Computed values

compound  symmetry  functional  remark  E_form [eV/atom]  lab value
VPbGe  P3112  WC  doubtful: it includes the strain energy of another functional's geometry  0.3  -
Tl2TeCl4I2  I4/m  hybrid DFT (HSE06)  -  -0.7  -
LaSc3As4Te4  Pm  hybrid DFT (HSE06)  -  -1.2  -
wurtzite HgS  -  DFT (r2SCAN)  doubtful: it includes the strain energy of another functional's geometry  -0.3  HgS (α (cinnabar), P3121): formation enthalpy = -58.2 kJ/mol (298 K)
ErZrCo2  Amm2, no. 38  DFT (PBEsol)  -  -0.2  -
Fe2As2N3Br3  P1, no. 1  hybrid DFT (HSE06)  doubtful: it includes the strain energy of another functional's geometry  0.0  -
SrCuAs  P63/mmc, no. 194  r²SCAN+rVV10  doubtful: it includes the strain energy of another functional's geometry  -0.9  -
HgCoS2  R-3m, no. 166  hybrid DFT (HSE06)  doubtful: it includes the strain energy of another functional's geometry  -0.3  -
Au2AgCu2In2  C2/m, no. 12  BEEF-vdW  doubtful: it includes the strain energy of another functional's geometry  0.0  -
Hg6S4SeTe  P3m1, no. 156  r²SCAN+rVV10  doubtful: it includes the strain energy of another functional's geometry  -0.2  -
V2SiP2S2  P-6m2, no. 187  DFT (r2SCAN)  -  -0.4  -
Cd2Hg3Se5  R3m, no. 160  PET-MAD-S 1.6+D3(BJ) (machine-learned potential)  -  -0.4  -
Sr2ZrSnO6  P21/c, no. 14  DFT (r2SCAN)  -  -3.1  -
MnRhPdGa  F-43m  DFT (r2SCAN)  -  -0.6  -
Bi3Se4  R-3m  hybrid DFT (HSE06)  doubtful: it includes the strain energy of another functional's geometry  -0.3  formation enthalpy = -204.5 kJ/mol (powder, 298 K, EMF of concentration cells)
Li2TaNbO6  Imm2  AM05  doubtful: it includes the strain energy of another functional's geometry  -2.6  -
MgLa2O4  Cmce, no. 64  hybrid DFT (HSE06)  -  -3.3  -
Li4Co3IrTe8  R-3m, no. 166  hybrid DFT (HSE06)  doubtful: it includes the strain energy of another functional's geometry  -0.4  -
SrMg2Pd  Cmcm  DFT (r2SCAN)  -  -0.5  -
TiNb2Ru4Al  R-3m, no. 166  hybrid DFT (HSE06)  -  -0.8  -
CdCr2SnO6  R3  DFT (r2SCAN)  -  -2.0  -
In4N3P  Cm, no. 8  WC  doubtful: it includes the strain energy of another functional's geometry  -0.1  -
FrTlMnF5  Pmmm  DFT (r2SCAN)  -  -2.7  -
Lu3Fe2Co6Ni  R-3m, no. 166  DFT (PBEsol)  -  -0.2  -
K2SnI6  Fm-3m  r²SCAN+D3(BJ)  doubtful: it includes the strain energy of another functional's geometry  -1.2  -
ScTiP2  P4/mmm, no. 123  RPA@r²SCAN  -  -1.3  -
MgSnSe2  P4/mmm, no. 123  DFT (PBEsol)  -  -0.8  -
SrPdP  P63/mmc, no. 194  RPA@r²SCAN  doubtful: it includes the strain energy of another functional's geometry  -1.0  -
LaH2Cl  R-3m, no. 166  r²SCAN+D3(BJ)  -  -1.5  -
Y3AgCd2  P-3m1, no. 164  MACE-MPA-0 (machine-learned potential)  -  -0.3  -
URh2Ge2  I4/mmm  rVV10  -  -0.5  -
Sr4Hg5La  P4/mmm  DFT (r2SCAN)  -  -0.6  -